Simulation summary

ordered Sn0.25Ge0.75 (P-6m2, hexagonal) by PET-MAD-S 1.6+D3(BJ) (machine-learned potential) → volume 25.7 Å³/atom
FeB-type LaSi (Pnma, orthorhombic) by DFT-PBEsol → density of states within about 0.2 eV of the Fermi level 0.889 states/eV per atom
ordered Hf0.5Zr0.5NbO4 (P-4m2, tetragonal), biaxial ε_∥ = +3%, (001) plane by DFT-PBE (remark: doubtful) → density of states within about 0.4 eV of the Fermi level 0.500 states/eV per atom
Ga2AlBAs4 (Pm, monoclinic) by mBJ → hole mass (harmonic mean over directions) 0.244 m_e
cubic TaC by DFT-r2SCAN → volume 11.1 Å³/atom; vs experiment: volume 11.04 Å³/atom (diffraction)
AlGaO3 (R3c, rhombohedral) by DFT (LDA) → static permittivity 11.8
Zn4InScO7 (P63/mmc), +3% biaxial strain in the (0001) plane, other dimensions held by DFT-r2SCAN → mean electron mass 0.23 m_e
CoPtFe (I4mm) by PET-OMat-S (machine-learned potential) → energy of formation -0.08 eV/atom
ordered Cd0.75Zn0.25Se (P3m1, trigonal), [11-20]–[1-100] shear strain: +3% by HSE06@PBE → computed band gap 1.30 eV
AgNCO (R3m), on the lattice of NaNCO by GLLB-SC → computed band gap 3.70 eV
PbSn4S5 (I4/mmm, tetragonal), biaxial ε_∥ = -1.5%, (001) plane by PET-OMAD-S (machine-learned potential) → volume 23.4 Å³/atom
Y3Ga2AlN6 (Cm, monoclinic) by SevenNet-l3i5+D3(BJ) (machine-learned potential) → volume 14.3 Å³/atom
ordered Hf0.25Zr0.75S2 (P-4m2, tetragonal) by revPBE → mean electron mass 0.22 m_e
LiNbO2S (Cc, monoclinic) by DFT-PBEsol → lattice constant a 9.527 Å, lattice constant b 5.649 Å, lattice constant c 6.137 Å, density 4.122 g/cm³, mean distance to the nearest neighbour 2.000 Å, β of the conventional cell 126.9 °
ordered Ga0.5Al0.5N (P3m1, trigonal) by DFT-PBE → mean electron mass 0.23 m_e
WMo6C7 (P-6m2, hexagonal), biaxial ε_∥ = -0.8%, (11-20) plane by DFT-r2SCAN → volume 10.3 Å³/atom